First-principles data

Within PET-OMat-S (machine-learned potential), LiCs<sub>2</sub>SbI<sub>6</sub> (No. 225) is found to have a cell volume per atom of 45 Å³/atom.
Within PET-MAD-S 1.6 (machine-learned potential), In<sub>2</sub>ZnSe<sub>4</sub> (No. 39) ((001) in-plane biaxial strain of -2.4%) is found to have a cell volume per atom of 27 Å³/atom. When unstrained In2ZnSe4 (I-4) is measured, the volume is 26.60 Å³/atom (diffraction).
Within MACE-MPA-0 (machine-learned potential), Mo<sub>3</sub>W (No. 123) ((001) in-plane biaxial strain of +1.5%) is found to have a cell volume per atom of 16 Å³/atom.
Within PBEsol, SiSn (No. 186) is found to have a cell volume per atom of 27 Å³/atom.
Within PET-OMat-S+D3(BJ) (machine-learned potential), LaLuAl2O6 (P-3m1) (at 3 GPa) is found to have a cell volume per atom of 12 Å³/atom.
Within LDA, ZnMg<sub>3</sub>O<sub>4</sub> (No. 221) is found to have a cell volume per atom of 9 Å³/atom.
Within PBE, Ga<sub>4</sub>PAs<sub>2</sub>Sb (No. 8) is found to have a cell volume per atom of 24 Å³/atom.
Within PBE, WTa2Ge2Si4 (C2) is found to have a cell volume per atom of 15 Å³/atom.